We ran DFT (r2SCAN) on a (100) film of HfSi (about 10 Å thick) and found that its work function is 2.68 eV. When the (100) surface of IrO2 (space group P42/mnm) (17.9 Å film) is calculated with optB86b-vdW, the work function is 6.27 eV. We ran DFT (LDA) on ScF3 (space group R-3c) (remark: doubtful) and found that its formation energy is -4.17 eV/atom. In experiments on ScF3 (Pm-3m), the formation enthalpy is -1629.2 kJ/mol (298 K). When a (110)-oriented film of InP (about 8 Å thick, with Sb for the outermost P) is calculated with PBE0@PBE, the calculated smallest direct gap is 1.926 eV. When filled skutterudite Fe₄Sb₁₂Sr is calculated with DFT (r2SCAN), the largest spin moment on one atom is 0.857 μB. We ran r2SCAN+D3(BJ)-ATM on ordered W₀.₅Mo₀.₅Se₂ (space group Pmmn, no. 59) and found that its volume is 20.8 Å³/atom. When a Pb₄Se₃SnTe₂(11-20) slab (space group R3m, no. 160) (4.5 Å film) is calculated with DFT (PBE), the mean distance to the nearest neighbour is 2.895 Å, the distance between the film's outermost nuclei is 2.568 Å and the shortest distance between two atoms is 2.765 Å. We ran DFT (PBEsol) on AlInN₈Sc₆ (space group Cm, no. 8) and found that its volume is 11.0 Å³/atom. When a neutral O vacancy (site 3 of 4) in BiAsO4 (space group P21/c) (24-atom cell) is calculated with WC, the calculated widest gap near the Fermi level is 2.958 eV and the calculated gap between filled and empty levels is 2.958 eV. We ran DFT (PBEsol) on an AlAs₆Ga₄In(010) slab (space group Cm, no. 8) (12.2 Å film) and found that its mean distance to the nearest neighbour is 2.451 Å, its distance between the film's outermost nuclei is 10.96 Å and its shortest distance between two atoms is 2.421 Å. When the (100) surface of MnP-type IrSi (space group Pnma) (11.1 Å film) is calculated with r2SCAN+SOC, the density of states within about 0.2 eV of the Fermi level is 0.616 states/eV per atom. When Ti4NbRuC3N3 (space group Pm) is calculated with DFT (PBE), the density of states within about 0.4 eV of the Fermi level is 0.325 states/eV per atom and the energy of mixing from Ti4Nb2C3N3 and Ti4Ru2C3N3 in the Pm structure is -23.24 meV/atom. When SnSi5 (space group I-4m2) is calculated with rSCAN (remark: doubtful: it includes the strain energy of another functional's geometry), the formation energy is 0.11 eV/atom. When Si_{Sn}× in ordered Sn₀.₁₂₅Si₀.₈₇₅ (space group P-43m, no. 215) (32-atom cell) is calculated with DFT (r2SCAN), the mean outward shift of the defect site's first shell of neighbours is -0.167 Å and the largest shift of a host atom is 0.167 Å. We ran DFT (r2SCAN) on Sb2AsPF (space group C2/m) (remark: doubtful: it includes the strain energy of another functional's geometry) and found that its formation energy is -0.50 eV/atom. We ran PBE+D3(BJ) on an atomically thin sheet of As₃Br₃Sb₄ (space group C2/m, no. 12) (1 layer) and found that its mean distance to the nearest neighbour is 2.812 Å, its height between the outermost atoms is 7.098 Å, its lattice constant a is 4.011 Å and its lattice constant b is 7.196 Å. We ran DFT (PBE) on Ba₂O₆RuTi (space group P4/mmm, no. 123) (remark: doubtful) and found that its density of states within about 0.4 eV of the Fermi level is 0.361 states/eV per atom and its largest spin moment on one atom is 0.472 μB. When Na₂NbO₆Ta (space group R3, no. 146) is calculated with DFT (LDA) (remark: doubtful), the hole mass (harmonic mean over directions) is 4.382 m_e. We ran DFT (LDA) on V_{Ga}× in ordered Ga₀.₁₂₅Al₀.₈₇₅ (space group Cmmm, no. 65) (32-atom cell) and found that its density of states within about 0.4 eV of the Fermi level is 0.411 states/eV per atom. We ran DFT (PBE) on Fe2CoPd (space group P4/mmm) and found that its volume is 12.7 Å³/atom. We ran DFT (r2SCAN) on a Pb₃S₄SeSn₂(11-20) slab (space group R3m, no. 160) (8.5 Å film) (remark: doubtful: it includes the strain energy of another functional's geometry) and found that its surface energy is 0.21 J/m2. When GeSb2STe3 (space group R3m) is calculated with hybrid DFT (HSE06) (remark: doubtful: the step to a band edge, which was taken from another method's bands, may not hold here), the calculated smallest direct gap is 0.527 eV. We ran optB88-vdW on PtAgCuZn (space group Pmm2) and found that its density of states within about 0.2 eV of the Fermi level is 0.294 states/eV per atom and its mean Fermi velocity is 8.691 10⁵ m/s. When Hᵢ× in As₂MgO₈Si (space group Amm2, no. 38) (24-atom cell) is calculated with optB88-vdW, the calculated widest gap near the Fermi level is 0.981 eV and the calculated gap between filled and empty levels is 0.105 eV. When CaMgNi₄O₈ (space group I-4, no. 82) is calculated with DFT (r2SCAN), the hole mass (harmonic mean over directions) is 1.847 m_e, the largest spin moment on one atom is 0.853 μB and the energy of mixing from MgNi2O4 and CaNi2O4 in the I41/a structure is 17.12 meV/atom. When N_{O} (1-fold site) in CuO₆Pb₂Te (space group I4/m, no. 87) (1 in 30) is calculated with DFT (PBEsol) (remark: doubtful: the moment doesn't fit the electron count, so bands are partly filled on this k-mesh), the net spin moment of the cell is 4.629 μB and the largest spin moment on one atom is 0.536 μB. When the (11-20) surface of Al2PSb (space group P3m1) (8.2 Å film) is calculated with DFT (PBE), the ionization potential is 5.19 eV. When AlAs₃GaIn (space group Imm2, no. 44) is calculated with DFT (r2SCAN), the calculated smallest direct gap is 0.743 eV. We ran DFT (PBE) on Pb_{In} in CuPt-type In₀.₅Al₀.₅P (1 in 7) and found that its calculated widest gap near the Fermi level is 0.689 eV and its calculated gap between filled and empty levels is 0.000 eV. Measurements on In0.5Al0.5P (alloy, F-43m) find a smallest direct gap of 2.69 eV (film, 5 K). When a zinc-blende TeZn(110) slab (8.6 Å film) is calculated with DFT (PBEsol), the surface energy is 0.33 J/m2. Experimentally, it has a surface energy of 0.56 J/m² ((110) face, fracture energy, fracture experiments). We ran DFT (r2SCAN) on the (11-20) surface of InGaSb2 (space group P3m1) (9.1 Å film) and found that its electron affinity is 3.84 eV. We ran PBE+D3(BJ) on an atomically thin sheet of ordered GaTe₀.₅Se₀.₅ (space group R3m, no. 160) (2 layers) and found that its mean distance to the nearest neighbour is 2.518 Å, its height between the outermost atoms is 13.06 Å and its mean spacing of the layers is 8.146 Å.